Simulation summary

1. ScAl (space group #221), neutral Sc vacancy defect, Sc-rich growth conditions: r²SCAN energy of formation 0.79 eV
2. Y3MgONSe3 (space group #11), (112) surface plane: r²SCAN+rVV10 ionization potential 4.45 eV
3. TlTa6S4 (space group P21/c): r²SCAN E_surf for the lowest-energy termination of the most easily formed face 0.16 J/m2
4. α-Bi2O2(SeO3) (space group #39): r²SCAN+rVV10 atomic volume 15.7 Å³ per atom; vs expt.: volume = 15.91 Å³/atom (293 K, diffraction)
5. ZnAlIO6 (space group #163): r²SCAN calculated band gap 2.80 eV
6. NdAuIn (space group #189): r²SCAN (remark: 4f moments left out) magnetic moment 0.00 μ_B/atom
7. MoSn3 (space group #136): PBEsol bulk modulus B 95 GPa
8. NaLiAl2TiSi3O12 (space group #4): HSE06 calculated band gap 5.70 eV
9. Pt2Ga3 (space group #164), (01-12) surface plane: r²SCAN workfunction 4.41 eV
10. Ca3Sc2Hf5N10 (space group #12): r²SCAN E_form -1.91 eV atom⁻¹
11. Mg2WO5 (space group #63): r²SCAN self-trapped electron level depth 1.19 eV, self-trapping energy EST for electrons 0.38 eV, W-centered electron polaron level depth 1.19 eV
12. HgTe (space group F-43m), (100) surface: r²SCAN+rVV10 ionization potential 5.11 eV; vs expt.: HgTe (F-43m): ionisation energy = 5.5 eV (photoelectric threshold)